Computed values

* TiCrHfN3 (P3m1): DFT-PBE (remark: not the ground state) density of states within about 0.2 eV of the Fermi level 0.371 states/eV per atom, spin polarisation near the Fermi level 1.67 %, largest spin moment on one atom 2.067 μB
* CuCo2Pd (P4mm): LDA (VWN) density of states within about 0.2 eV of the Fermi level 0.931 states/eV per atom, mean Fermi velocity 3.168 10⁵ m/s, spin polarisation near the Fermi level -60.33 %, largest spin moment on one atom 1.755 μB
* AlGa3Ni2La2 (Amm2): DFT-PBE density of states within about 0.2 eV of the Fermi level 0.689 states/eV per atom
* RhRu2 (P-3m1): DFT-r2SCAN density of states within about 0.2 eV of the Fermi level 0.946 states/eV per atom
* BiInS2 (P3m1), lattice parameters set to AgBiS2 values: rev-vdW-DF2 density of states within about 0.2 eV of the Fermi level 0.696 states/eV per atom, mean Fermi velocity 2.997 10⁵ m/s
* V3S4Se2 (P-3m1), uniaxially strained by +1.5% along [11-20]: LDA (VWN) density of states within about 0.2 eV of the Fermi level 0.779 states/eV per atom, largest spin moment on one atom 0.000 μB
* B2 CoFe (Pm-3m): r2SCAN+rVV10 density of states within about 0.2 eV of the Fermi level 0.326 states/eV per atom, mean Fermi velocity 6.931 10⁵ m/s, spin polarisation near the Fermi level -20.53 %, shear modulus (Hill average) 117.7 GPa, Young's modulus (Hill average) 296.1 GPa, elastic constant C11 311.0 GPa
* CoPdFeMn (P4mm): DFT-PBEsol density of states within about 0.2 eV of the Fermi level 0.767 states/eV per atom, mean Fermi velocity 2.927 10⁵ m/s, spin polarisation near the Fermi level -49.89 %, largest spin moment on one atom 3.337 μB
* PtNi (R-3m): DFT-PBE density of states within about 0.2 eV of the Fermi level 1.405 states/eV per atom, mean Fermi velocity 3.422 10⁵ m/s, spin polarisation near the Fermi level -64.41 %, largest spin moment on one atom 0.806 μB; vs expt.: Ni0.5Pt0.5 (alloy, Fm-3m): ordered moment = 0.28 μB (for Ni, magnetic diffuse neutron scattering)
* ordered ReS1.5Se0.5, free-standing 2D crystal: DFT (LDA) density of states within about 0.2 eV of the Fermi level 0.294 states/eV per atom
* Pb2SrBaO6 (P4/mmm): DFT-PBE (remark: doubtful) density of states within about 0.2 eV of the Fermi level 0.122 states/eV per atom
* TaZrSiGe (Pmmm): DFT-PBE density of states within about 0.2 eV of the Fermi level 0.453 states/eV per atom
* HfMoCSi (R3m): DFT (LDA) density of states within about 0.2 eV of the Fermi level 0.444 states/eV per atom, mean Fermi velocity 3.602 10⁵ m/s
* InCa3 (Fm-3m), under biaxial strain of +2% in the (001) plane: SCAN density of states within about 0.2 eV of the Fermi level 0.690 states/eV per atom, mean Fermi velocity 4.317 10⁵ m/s
* NbO2 (Fm-3m), at 6 GPa: DFT-PBE density of states within about 0.2 eV of the Fermi level 1.212 states/eV per atom, mean Fermi velocity 1.818 10⁵ m/s
* GaAs (P63/mmc): RPBE density of states within about 0.2 eV of the Fermi level 0.479 states/eV per atom, energy relative to the zinc blende structure 377.6 meV/atom
* MnS (F-43m), at 2 GPa: DFT-r2SCAN density of states within about 0.2 eV of the Fermi level 0.338 states/eV per atom, mean Fermi velocity 2.497 10⁵ m/s, spin polarisation near the Fermi level -32.43 %, largest spin moment on one atom 4.349 μB; vs expt.: MnS (β, F-43m) at ambient pressure: ordered moment = 5 μB (for Mn, 4.7 K)
* ordered Hf1.5Zr1.5O (C2): DFT-PBEsol density of states within about 0.2 eV of the Fermi level 0.652 states/eV per atom
* Al4Pd (Ccce): LDA (VWN) (remark: doubtful) density of states within about 0.2 eV of the Fermi level 0.370 states/eV per atom
* MoCrNb (P3m1), lattice parameters set to NbWMo values: WC density of states within about 0.2 eV of the Fermi level 0.647 states/eV per atom, mean Fermi velocity 5.837 10⁵ m/s
* Zn2SbBr (P3m1), uniaxially strained by +3% along [1-100]: PBE+D3(BJ) density of states within about 0.2 eV of the Fermi level 0.118 states/eV per atom, energy relative to the unstrained cell -1.207 meV/atom, uniaxial stress, positive in tension -0.009 GPa
* V2Te3 (R-3), under biaxial strain of -2% in the (0001) plane: DFT-PBE density of states within about 0.2 eV of the Fermi level 1.043 states/eV per atom, spin polarisation near the Fermi level 82.00 %, largest spin moment on one atom 1.991 μB, energy relative to the unstrained cell 5.402 meV/atom, mean in-plane stress, positive in tension -1.643 GPa
* AlInPSb (P3m1), (10-10) in-plane biaxial strain of -2.4%, no out-of-plane cell relaxation: DFT-r2SCAN density of states within about 0.2 eV of the Fermi level 0.029 states/eV per atom, energy relative to the unstrained cell 14.92 meV/atom, mean in-plane stress, positive in tension -3.843 GPa
* TaC (P63/mmc): DFT-PBEsol density of states within about 0.2 eV of the Fermi level 0.416 states/eV per atom, mean Fermi velocity 6.411 10⁵ m/s
* NiSi (Pmmn), +1.2% uniaxial strain along [010]: DFT-r2SCAN density of states within about 0.2 eV of the Fermi level 0.256 states/eV per atom, mean Fermi velocity 6.011 10⁵ m/s, energy relative to the unstrained cell 0.516 meV/atom, uniaxial stress, positive in tension 0.955 GPa
* FeCSe3 (R-3c): DFT-r2SCAN density of states within about 0.2 eV of the Fermi level 0.283 states/eV per atom, spin polarisation near the Fermi level 26.38 %, largest spin moment on one atom 1.960 μB
* ordered Hf0.2Ti0.8N (Immm): RPBE density of states within about 0.2 eV of the Fermi level 0.416 states/eV per atom
* LiCo2GaO4 (C2/m): DFT-PBEsol (remark: doubtful) density of states within about 0.2 eV of the Fermi level 0.088 states/eV per atom
* Ti2SiTe6 (C2/m): PBE+D3(BJ) density of states within about 0.2 eV of the Fermi level 0.456 states/eV per atom
* InLa6Mg (P4/mmm), lattice parameters set to MgLa6Al values: DFT-r2SCAN density of states within about 0.2 eV of the Fermi level 1.249 states/eV per atom
* WGeSi (I4mm), under biaxial strain of -1% in the (001) plane: DFT-PBE density of states within about 0.2 eV of the Fermi level 0.190 states/eV per atom, mean Fermi velocity 4.838 10⁵ m/s, energy relative to the unstrained cell 4.348 meV/atom, mean in-plane stress, positive in tension -4.663 GPa
* NbTaAsP (Imm2), uniaxially strained by +3% along [100]: LAK (remark: doubtful: the k-mesh, or the interpolation on it, may be too coarse) density of states within about 0.2 eV of the Fermi level 0.139 states/eV per atom